First-principles data

ordered W0.5Mo0.5N [No. 156], P3m1 order with 12% unlike pairs
functional: DFT-PBE
cell length a: 2.859 angstrom
lattice constant c: 11.51 angstrom
theoretical density: 12.55 g/cm3
mean nearest-neighbour (NN) spacing: 2.163 angstrom

AlB2-type MgB2, +4.5% uniaxial strain along [1-100]
functional: DFT-PBE
cell length a: 3.175 angstrom
lattice constant c: 3.508 angstrom
theoretical density: 2.558 g/cm3
mean nearest-neighbour (NN) spacing: 2.033 angstrom
shortest Mg–neighbor distance in the first coordination shell: 2.498 angstrom
largest Mg–ligand distance in the first coordination shell: 2.564 angstrom
experiment: unstrained MgB2 (P6/mmm): density 2.57 g/cm³; unstrained MgB2 (hexagonal AlB2-type (C32), P6/mmm): a = 3.085, c = 3.525 Å (powder XRD)

Hf2TiNbN4 [No. 47], +2% biaxial strain in the (100) plane
functional: DFT-PBEsol
cell length a: 3.063 angstrom
lattice parameter b: 4.493 angstrom
lattice constant c: 6.375 angstrom
theoretical density: 10.48 g/cm3
mean nearest-neighbour (NN) spacing: 2.193 angstrom
shortest N–neighbor distance in the first coordination shell: 2.157 angstrom

Dy5Co2In4 [No. 55]
functional: DFT-PBE
cell length a: 7.918 angstrom
lattice parameter b: 17.96 angstrom
lattice constant c: 3.604 angstrom

GeSiO4 [I-4]
functional: DFT-PBE
cell length a: 5.048 angstrom
lattice constant c: 7.506 angstrom
theoretical density: 2.861 g/cm3
mean nearest-neighbour (NN) spacing: 1.657 angstrom

LiNi6Si4 [No. 166]
functional: DFT-PBE
cell length a: 4.872 angstrom
lattice constant c: 18.63 angstrom

InGaO3 [No. 161], -0.8% biaxial strain in the (0001) plane
functional: DFT-PBEsol
cell length a: 5.219 angstrom
lattice constant c: 13.90 angstrom
theoretical density: 7.066 g/cm3
mean nearest-neighbour (NN) spacing: 1.971 angstrom
shortest In–neighbor distance in the first coordination shell: 2.106 angstrom
largest In–ligand distance in the first coordination shell: 2.244 angstrom

HfZrNbN3 [No. 44]
functional: DFT-PBE
cell length a: 3.195 angstrom
lattice parameter b: 4.498 angstrom
lattice constant c: 9.624 angstrom
theoretical density: 9.717 g/cm3
mean nearest-neighbour (NN) spacing: 2.237 angstrom
shortest Hf–neighbor distance in the first coordination shell: 2.215 angstrom